Task: estimate the rVV10 result for AuAlSSe in Pm (remark: without LO-TO splitting).
Answer: top zone-centre optical mode 451 cm-1

Task: estimate the HSE06+BSE result for MgLa2SiO6 in R-3.
Answer: index of refraction at 589 nm (excitons included) 2.141

In experiments on BeTe (F-43m), the highest zone-centre phonon is 461 cm⁻¹ (film, Raman scattering).
Q: What does PBEsol give for BeTe in F-43m (+6.75% [110]/[001] shear strain) (remark: without LO-TO splitting)?
A: The top zone-centre optical mode is 488 cm-1.

Q: What does PET-MAD-S 1.6 (machine-learned potential) give for ZnCd2C3N6 in C2/m (P = 16 GPa) (remark: without LO-TO splitting)?
A: The top zone-centre optical mode is 2158 cm-1.

Q: What does HSE06 give for LaMoNAs in P4/nmm?
A: The density of states N(E) averaged over approximately EF ± 0.2 eV is 0.450 states/eV per atom.

Q: What does PBEsol give for VCo in Cmmm (remark: without LO-TO splitting)?
A: The top zone-centre optical mode is 294 cm-1.

Q: What does rMS-RPBEl give for CsRb3Te2 in P-4m2?
A: The formation energy from the elements is -1.06 eV/atom.

Q: What does PBEsol+DMFT give for CsScMnCl6 in P312?
A: The calculated E_gap is 3.31 eV.

Task: estimate the r2SCAN result for Hf6Al3CN2 in C2/m.
Answer: a-axis lattice constant 5.546 Å, unit-cell edge length b 9.605 Å, lattice parameter c 7.408 Å, crystal density 10.36 g/cc, average nearest-neighbor distance ⟨dNN⟩ 2.424 Å and β (conventional cell) 104.4 deg

Q: What does PBEsol give for Ti2CuB2 in Cmmm?
A: The lowest ω_opt(Γ) (< 0 if imaginary) is 191.9 cm-1.

Task: estimate the r2SCAN result for Zr3CdC in Pm-3m (keeping the Zr3InC lattice).
Answer: intrinsic resistivity at 300 K 33.3 μΩ-cm

Q: What does PET-OMat-S (machine-learned potential) give for BaPt2As in I-42d (remark: without LO-TO splitting)?
A: The top zone-centre optical mode is 305 cm-1.

When unstrained SnNb2O6 (C2/c) is measured, the optical gap is 2.33 eV (roughly, with about 2.45 eV in most powders from a flux, at an unstated temperature, by diffuse reflectance).
Task: estimate the HSE06 result for SnNb2O6 in C2/c (-3.6% uniaxial strain along [100], other dimensions held).
Answer: calculated E_gap 2.35 eV

Task: estimate the HSE06 result for Ta2TiNi in P4mm (keeping the Zr2TiNi lattice).
Answer: calculated E_gap 0.00 eV

Q: What does SCAN+rVV10 give for Ba2SrRuSe6 in R-3?
A: The net spin moment is 0.28 μB per atom.

Q: What does HSE06 give for GaSb3Se3Te3 in Pm (remark: doubtful: the gap is so narrow that the bands may be crossed or inverted)?
A: The calculated minimum direct energy gap is 0.680 eV.

Task: estimate the MS0 result for SrZrRh2 in P4/mmm.
Answer: volume 20.3 Å³ per atom

Q: What does PBEsol give for Li2Be2PAs in P4mm?
A: The formation energy from the elements is -0.54 eV/atom.

Q: What does r2SCAN+rVV10 give for CaRhP in I41md?
A: The volume is 18.9 Å³ per atom.

Q: What does MACE-MPA-0 (machine-learned potential) give for WNi2Al in P4/mmm?
A: The elastic tensor component C44 is 145.4 GPa, the Poisson's ratio νH in the Hill approximation is 0.318, the longitudinal wave velocity of the polycrystalline aggregate is 5.771 km/s, the vt (polycrystal) is 2.983 km/s and the θD from elastic constants is 427.1 K.

Q: What does HSE06 give for Cs2KOCl in P4/mmm?
A: The calculated E_gap is 1.63 eV.

Q: What does LDA give for Cd3ZnS3Te in P3m1 ((0001) biaxial strain, ε = -1.5%)?
A: The calculated E_gap is 0.00 eV.

Task: estimate the vdW-DF3-opt2 result for Sr3As2 in P-3m1.
Answer: lowest ω_opt(Γ) (< 0 if imaginary) 88.70 cm-1

Task: estimate the PBEsol result for Al4Nb7Mo in I4/mmm.
Answer: crystal density 7.107 g/cc, average nearest-neighbor distance ⟨dNN⟩ 2.792 Å, a-axis lattice constant 4.797 Å, lattice parameter c 17.34 Å and mean distance between the aluminum site and the 8 closest atoms 2.788 Å

Q: What does PBEsol give for Ba4YLu3O10 in C2?
A: The volume is 17.6 Å³ per atom.

Task: estimate the MN15-L result for Ta3MoAu2 in Amm2.
Answer: density of states N(E) averaged over approximately EF ± 0.4 eV 0.634 states/eV per atom

Task: estimate the optB88-vdW result for Na2InGaS4 in I-4.
Answer: calculated minimum direct energy gap 2.232 eV

Q: What does HSE03 give for Pb2HfNbO6 in R3m (remark: doubtful: a missing or small moment may come from starting with too little spin, or none)?
A: The density of states N(E) averaged over approximately EF ± 0.2 eV is 0.422 states/eV per atom.

Experimentally, unstrained V2O5 (Pmmn) has a band gap of 2.17 eV.
Task: estimate the HSE06 result for alpha-V2O5 in Pmmn (-1.5% biaxial strain in the (100) plane).
Answer: calculated E_gap 3.34 eV

Task: estimate the Stillinger-Weber (force field) result for Zn5SSe4 in I-4.
Answer: lowest ω_opt(Γ) (< 0 if imaginary) 105.2 cm-1

Task: estimate the LDA result for Ag2GeS2Te in Cmc21 (remark: without LO-TO splitting).
Answer: top zone-centre optical mode 388 cm-1

Task: estimate the HISS result for GeH3Cl in Cmc21.
Answer: calculated minimum direct energy gap 6.926 eV